| formula | space group | system | measured | functional | result |
|---|---|---|---|---|---|
| LiAsSe<sub>2</sub> | C2/m, #12 | (110)-oriented surface, 10.8 Å slab | - | HSE06@PBE | ionisation energy 5.4 eV |
| LiGaO2 | P4/mmm | - | - | PBEsol | Voigt–Reuss–Hill shear modulus 123.2 GPa; Young's modulus (Voigt–Reuss–Hill average) 300.9 GPa; elastic stiffness coefficient c<sub>11</sub> 316.2 GPa; elastic stiffness coefficient c<sub>12</sub> 68.61 GPa; elastic stiffness coefficient c<sub>13</sub> 92.60 GPa; elastic stiffness coefficient c<sub>33</sub> 538.2 GPa |
| NiAs-type CrSb | P6<sub>3</sub>/mmc, #194 | - | volume 19.88 Å³/atom (diffraction) | CHGNet 0.3.0 (machine-learned potential) | mean atomic volume 20 Å³/atom |
| Sc2GaAl3N6 | C2/m | - | - | PBEsol | incompressibility 234 GPa |